Computed values

r2SCAN+rVV10 predicts that BrCl3Nb (space group C2/m, #12) has an enthalpy of formation of -1.5 eV atom⁻¹.

r2SCAN meta-GGA gives YGa (space group Cmcm) an enthalpy of formation of -0.8 eV atom⁻¹. When it is measured, the formation enthalpy is -140 kJ/mol (powder, high-temperature direct synthesis calorimetry).

HSE06 hybrid DFT predicts that In2GeSiO6 (space group P-31c) has an enthalpy of formation of -1.9 eV atom⁻¹.

DFT (PBEsol) gives KMgNaO4Ti (space group I-4, #82) an enthalpy of formation of -2.5 eV atom⁻¹.

r2SCAN meta-GGA gives Na2CuBi (space group Cmcm) an enthalpy of formation of -0.3 eV atom⁻¹.

DFT (PBEsol) gives CaNNi (space group P4/mmm, #123) an enthalpy of formation of -0.7 eV atom⁻¹.

r2SCAN meta-GGA predicts that TaNbB4 (space group Immm) has an enthalpy of formation of -0.7 eV atom⁻¹.

r2SCAN meta-GGA gives AgH2Pd2 (space group P-3m1, #164) an enthalpy of formation of -0.1 eV atom⁻¹.

r2SCAN+rVV10 predicts that TlLu(SO4)2 (space group R-3) has an enthalpy of formation of -2.1 eV atom⁻¹.

r2SCAN meta-GGA gives Be2PdRh (space group Cmcm, #63) an enthalpy of formation of -0.7 eV atom⁻¹.

r2SCAN+rVV10 gives AcO4Ta (space group I41/a, #88) an enthalpy of formation of -3.5 eV atom⁻¹.

r2SCAN meta-GGA gives In2NiPd3Tm2 (space group Pn-3m, #224) an enthalpy of formation of -0.8 eV atom⁻¹.

r2SCAN+rVV10 predicts that ClNbSe (space group P-3m1, #164) has an enthalpy of formation of -1.3 eV atom⁻¹.

r2SCAN meta-GGA predicts that Cs2IrReO8 (space group I-42m) (no spin) has an enthalpy of formation of -1.4 eV atom⁻¹.

r2SCAN meta-GGA predicts that F2O3ScTa (space group C2/c, #15) has an enthalpy of formation of -3.5 eV atom⁻¹.

r2SCAN meta-GGA predicts that rock-salt LuS has an enthalpy of formation of -2.1 eV atom⁻¹. Measurements on it find a formation enthalpy of -416.6 kJ/mol (powder, 298 K, Knudsen effusion mass spectrometry with Gibbs-Duhem integration).